First-principles data

## AgBi₃Te₄ (I4/mmm, tetragonal)
MACE-MPA-0 (machine-learned potential) results
shear modulus (Hill average): 13.49 GPa
Young's modulus (Hill average): 36.24 GPa
elastic constant C11: 87.01 GPa
elastic constant C12: 18.36 GPa
elastic constant C13: 14.20 GPa
elastic constant C33: 79.02 GPa

## GaAs (P42/mnm), (100) surface, 13.8 Å film
SCAN+rVV10 results
theoretical smallest direct gap: 1.076 eV
experimental value: bulk GaAs (zincblende, F-43m): band gap 1.42 eV (300 K, spectroscopic ellipsometry)

## AuNi₅Te₈ (I4̄m2, tetragonal), neutral Te vacancy (next to 4 Ni), 28 atoms/cell
DFT-PBEsol results
density of states within about 0.4 eV of the Fermi level: 0.577 states/eV per atom

## Ba₃FeSn₂O₉ (P3̄m1, trigonal), neutral O self-interstitial, pure-element reservoirs, 30-atom supercell
DFT (r2SCAN) results
remark: doubtful: the cells may differ in a second way, such as a distortion that only some of them made, so their differences needn't come from the stated change
formation energy: 1.51 eV

## MgPbSSe (P6̄m2, hexagonal), neutral Se-on-Pb antisite defect, pure-element reservoirs, 32-atom supercell
rSCAN results
remark: doubtful: it includes the strain energy of another functional's geometry
formation energy: 2.21 eV

## Sr₈N₄O (F4̄3m, cubic)
HISS+SOC results
mean electron effective mass: 0.81 m_e

## strontium dithionate (R3, rhombohedral), free-standing 2D crystal, 1L
DFT (r2SCAN) results
ionization energy: 8.37 eV

## MoPt₆Pd (P4/mmm, tetragonal)
DFT (r2SCAN) results
lattice constant a: 3.928 Å
lattice constant c: 7.867 Å

## LiNbIrAl (F4̄3m, cubic), (110) facet, 10.8 Å thin film
DFT (r2SCAN) results
surface energy: 2.34 J/m2

## Sc5Ag4Al (P4/mmm), (110) surface, 9.6 Å film
DFT (LDA) results
remark: doubtful: it includes the strain energy of another functional's geometry
surface energy: 1.42 J/m2

## TiIrO₄ (I4₁md, tetragonal)
HSE12s results
theoretical band gap: 0.00 eV

## MgZnSSe (R3m, rhombohedral), (112̄0) facet, 6.0 Å thin film
DFT-PBEsol results
ionization energy: 5.90 eV

## NbNiSi (P4/nmm, tetragonal), (100) facet, 7.1 Å thin film
hybrid DFT (HSE06) results
theoretical band gap: 0.00 eV

## TaNbMoRh (F-43m), neutral Rh-on-Nb antisite, 32-atom cell
DFT-PBEsol results
density of states within about 0.4 eV of the Fermi level: 0.811 states/eV per atom

## InGa3N4 (P3m1), Sn substituting for Ga (site 3 of 6), 1 in 18
DFT (r2SCAN) results
remark: doubtful
theoretical widest gap near the Fermi level: 0.549 eV
experimental value: In0.25Ga0.75N (alloy, wurtzite, P63mc): band gap 2.71 eV (film, spectroscopic ellipsometry)

## RhNi₄ (I4/mmm, tetragonal)
PET-OMat-S (machine-learned potential) results
volume: 11.5 Å³/atom